| Crystal | Space group | Case | Functional | Remark | Result | lab value |
|---|---|---|---|---|---|---|
| thortveitite (Sc2Si2O7) | C2/m | Na substituting for Sc, 1 in 6 | r²SCAN+rVV10 | - | calculated widest gap near the Fermi level 4.757 eV; calculated gap between filled and empty levels 0.085 eV | - |
| monoclinic In3Se2S | C2/m | - | mBEEF | - | calculated widest gap near the Fermi level 1.501 eV; calculated gap between filled and empty levels 1.501 eV | - |
| TiSn3S8 | P-3m1 | Se substituting for S (site 3 of 4), 1 in 24 | DFT-LDA | - | calculated widest gap near the Fermi level 0.427 eV; calculated gap between filled and empty levels 0.427 eV | - |
| hexagonal La4NS3Cl3 | P6_3mc | P_N defect, 1 out of 4 | DD-PBE0 | - | calculated widest gap near the Fermi level 3.598 eV; calculated gap between filled and empty levels 3.598 eV | - |
| monoclinic ordered Mg0.4Zn0.6S0.8Se0.2 | Cm | V_S^{0} defect (site 4 of 4), 30-atom supercell | SCAN+rVV10 | - | calculated widest gap near the Fermi level 2.165 eV; calculated gap between filled and empty levels 2.165 eV | - |
| trigonal LuAgTe2 | P-3m1 | - | HSEsol | - | calculated widest gap near the Fermi level 1.107 eV; calculated gap between filled and empty levels 1.107 eV | - |
| triclinic In3Ga3AlSb7 | P1 | Al_i^{0} defect, 28-atom supercell | HSE | - | calculated widest gap near the Fermi level 0.335 eV; calculated gap between filled and empty levels 0.000 eV | - |
| triclinic Cu3Mo2O9 | P-1 | H_O defect (site 3 of 9), 1 out of 18 | HISS | doubtful | calculated widest gap near the Fermi level 1.484 eV | - |
| Na2Ba2UO2S4 | P-1 | neutral Ba interstitial, 44-atom cell | DD-r²SCANH | doubtful | calculated widest gap near the Fermi level 2.245 eV | - |
| SC16 GaAs | - | Sb_Ga defect, 1 out of 32 | HSE | - | calculated widest gap near the Fermi level 0.439 eV; calculated gap between filled and empty levels 0.439 eV | undoped GaAs (zincblende, F-43m): band gap = 1.42 eV (300 K, spectroscopic ellipsometry) |
| monoclinic La2YLuO6 | P2_1/c | V_O^{0} defect (site 3 of 3), 40-atom supercell | DD-RSH-CAM | - | calculated widest gap near the Fermi level 4.161 eV; calculated gap between filled and empty levels 2.854 eV | - |
| cubic AgBC4N4 | P-43m | Al_C defect, 1 out of 16 | TASK | doubtful | calculated widest gap near the Fermi level 1.874 eV | - |